{"formula": "NiCr2Se4", "sg": "Fd-3m", "case": "+1.5% uniaxial strain along [001], other dimensions held", "xc": "GGA-PBE", "remark": "doubtful", "magnetization M [Bohr magnetons per atom]": 0.6}
{"formula": "Co3IrSi4", "sg": "R3, No. 146", "xc": "GGA-PBE", "remark": "doubtful: it includes the strain energy of another functional's geometry", "E_f [eV per atom]": -0.6}
{"formula": "2H-copper aluminum oxide", "case": "+1% (0001) biaxial strain", "xc": "vdW-DF-C09", "computed bandgap energy [eV]": 2.0}
{"formula": "ordered Al0.25Ga0.75Sb", "sg": "P-43m, No. 215", "case": "-3.6% (110) biaxial strain", "xc": "GGA-PBE", "V/N [Å3/atom]": 29}
{"formula": "Rb2AgYCl6", "sg": "Fm-3m", "case": "on the lattice of Rb2AgSbCl6", "xc": "r2SCAN meta-GGA", "hole eff. mass (directional harmonic avg.) [m0]": 0.945}
{"formula": "HfPtSi", "sg": "Pnma, No. 62", "case": "+0.5% (001) biaxial strain", "xc": "r2SCAN meta-GGA", "E(ε) − E(0) [meV per atom]": 0.861, "average in-plane stress (tensile positive) [GPa]": 1.756}
{"formula": "CdFe8O16V3", "sg": "Pmm2, No. 25", "xc": "PBE+U", "E_f [eV per atom]": -1.8}
{"formula": "delta′-Al3Li", "sg": "Pm-3m, No. 221", "xc": "r2SCAN meta-GGA", "V/N [Å3/atom]": 16}
{"formula": "Sb2Te3 (antimony telluride)", "sg": "R-3m, No. 166", "xc": "vdW-DF-cx", "B_0 [GPa]": 47, "experiment": "bulk modulus = 36.1 GPa (alpha, rhombohedral, powder, equation of state from earlier experiments)"}
{"formula": "GeHfO8SiSn", "sg": "I-4m2, No. 119", "xc": "GGA-PBE", "CBM effective mass [m0]": 0.35}
{"formula": "InGaS2", "sg": "R3m", "xc": "PET-OMat-S+D3(BJ) (machine-learned potential)", "G_Hill [GPa]": 19.04, "Young's modulus (Voigt–Reuss–Hill average) [GPa]": 47.82, "elastic stiffness coefficient c11 [GPa]": 89.93, "elastic stiffness coefficient c12 [GPa]": 25.33, "elastic stiffness coefficient c13 [GPa]": 12.39, "elastic stiffness coefficient c33 [GPa]": 40.48}
{"formula": "OSe3Zn4", "sg": "Cm, No. 8", "case": "with the lattice vectors of Zn4S3O", "xc": "GGA-PBEsol", "⟨d_NN⟩ [Å]": 2.145, "mean distance d_avg of the 4 nearest atoms from the Se site [Å]": 2.350}
{"formula": "ordered In0.25Ga0.75Se", "sg": "P3m1, No. 156", "xc": "GW (G0W0@PBE)", "computed smallest valence-to-conduction band gap at the same k-point [eV]": 1.347}
{"formula": "Al8Cu3Pt", "sg": "C2, No. 5", "xc": "optB88-vdW", "DOS within ~0.4 eV of E_F [states/eV per atom]": 0.345}
{"formula": "HfTiO4", "sg": "I-4m2", "case": "-1% biaxial strain in the (001) plane", "xc": "GGA-PBEsol", "unit-cell edge length a [Å]": 3.839, "unit-cell parameter c [Å]": 10.17, "calculated density [g/cc]": 6.435, "⟨d_NN⟩ [Å]": 1.973, "shortest bond length from O to its first coordination sphere [Å]": 1.960, "maximum distance from O to its first-shell neighbors [Å]": 2.145, "experiment": "unstrained HfTiO4 (Pbcn): density = 7.21 g/cm³"}
{"formula": "AgBiIP", "sg": "R3m, No. 160", "xc": "PBE+D3(BJ)", "B_0 [GPa]": 52}
{"formula": "Ga2LuAlO6", "sg": "R3", "case": "+2% uniaxial strain along [0001], other dimensions held", "xc": "SevenNet-l3i5 (machine-learned potential)", "E(ε) − E(0) [meV per atom]": 3.331, "uniaxial stress (tension positive) [GPa]": 5.066}
{"formula": "MoReSe9W", "sg": "P3m1, No. 156", "xc": "PET-MAD-S 1.6 (machine-learned potential)", "V/N [Å3/atom]": 31}
{"formula": "tetragonal tungsten trioxide", "sg": "P4/nmm, No. 129", "xc": "GGA-PBEsol", "calculated density [g/cc]": 6.924, "unit-cell edge length a [Å]": 5.314, "unit-cell parameter c [Å]": 3.938, "experiment": "a = 5.25, c = 3.915 Å (tetragonal, above 700 °C); WO3 (P21/c): density = 7.16 g/cm³ (crystalline, approximate)"}
{"formula": "AlCoNiTi", "sg": "Pmmm, No. 47", "xc": "GGA-PBE", "V/N [Å3/atom]": 13}
{"formula": "Mo2Si8TaW", "sg": "Cmm2, No. 35", "case": "at 3 GPa", "xc": "GGA-PBEsol", "maximum distance from Si to its first-shell neighbors [Å]": 2.640, "(V − V_0)/V_0 [%]": -1.354}
{"formula": "ordered InAs0.5Sb0.5", "sg": "P4/mmm, No. 123", "xc": "PET-MAD-S 1.6 (machine-learned potential)", "E_f [eV per atom]": -0.1}
{"formula": "rock-salt ZnO", "sg": "Fm-3m", "xc": "GW (G0W0@PBE)", "computed smallest valence-to-conduction band gap at the same k-point [eV]": 2.969, "experiment": "ZnO (P63mc): band gap = 3.4 eV (0 K)"}
{"formula": "rutile titanium dioxide", "sg": "P42/mnm, No. 136", "case": "at 4.5 GPa", "xc": "HSE03", "computed bandgap energy [eV]": 3.0, "experiment": "TiO2 (rutile, P42/mnm) at ambient pressure: band gap = 3.05 eV (crystalline)"}
{"formula": "ordered Zr0.5Ti0.5Si", "sg": "Pmm2, No. 25", "case": "at 5 GPa", "xc": "DFT-LDA", "computed bandgap energy [eV]": 0.0}
{"formula": "MoN (molybdenum mononitride)", "sg": "I4/mmm, No. 139", "xc": "PBE+D3(BJ)", "calculated density [g/cc]": 7.987, "⟨d_NN⟩ [Å]": 2.074, "unit-cell edge length a [Å]": 2.843, "unit-cell parameter c [Å]": 11.31, "minimum distance from Mo to any other atom [Å]": 2.074, "experiment": "MoN (hexagonal): density = 9.18 g/cm³ (theoretical density)"}
{"formula": "BiLi2O6Sb", "sg": "P4/m, No. 83", "xc": "r2SCAN meta-GGA", "E_f [eV per atom]": -1.4}
{"formula": "Al2GaInO6", "sg": "R3, No. 146", "xc": "MACE-MPA-0+D3(BJ) (machine-learned potential)", "V/N [Å3/atom]": 10}
{"formula": "Mo3N4Zr", "sg": "P-3m1, No. 164", "xc": "GGA-PBE", "DOS within ~0.2 eV of E_F [states/eV per atom]": 0.379}
{"formula": "Co4Cr4Ga7", "sg": "I4/mmm, No. 139", "xc": "GGA-PBE", "magnetization M [Bohr magnetons per atom]": 0.1}
{"formula": "MnS (manganese sulfide)", "sg": "R-3m, No. 166", "case": "-1.5% (10-10) biaxial strain", "xc": "GGA-PBEsol", "unit-cell edge length a [Å]": 3.591, "unit-cell parameter c [Å]": 8.522, "calculated density [g/cc]": 4.616, "⟨d_NN⟩ [Å]": 2.495, "shortest bond length from S to its first coordination sphere [Å]": 2.495, "maximum distance from S to its first-shell neighbors [Å]": 2.516, "experiment": "unstrained MnS (Fm-3m): density = 4 g/cm³ (green form)"}
{"formula": "ordered Ba0.5Ca0.5Sb2", "sg": "Pm, No. 6", "xc": "PET-OMat-S (machine-learned potential)", "wavenumber of the lowest-lying optical phonon at the Brillouin zone centre (negative if imaginary) [cm-1]": 41.25}